Simulation summary

| formula | space group | system | lab value | theory | volume per atom [A^3/atom] |
|---|---|---|---|---|---|
| Al$_{5}$Ta$_{3}$ | P4/mmm | - | - | PBE | 16.5 |
| AlTa | P4/mmm | - | - | PBE | 16.8 |
| InLi$_{2}$Mg | Fm-3m | - | - | r2SCAN | 18.6 |
| AlAs | - | ε_[110] = -3%, uniaxial | unstrained AlAs (F-43m): volume 22.67 Å³/atom (diffraction) | PBEsol | 22.5 |
| ZrSiC$_{2}$ | P3m1 | - | - | PBEsol | 13.1 |
| ZnO | F-43m | 1.5 GPa | ZnO (P63mc) at ambient pressure: volume 11.90 Å³/atom (293 K, diffraction) | PBEsol | 11.7 |
| Sc$_{2}$SN | P4/mmm | - | - | PBEsol | 14.2 |
| L12 NbZn3 | Pm-3m | - | volume 15.22 Å³/atom (diffraction) | r2SCAN | 14.9 |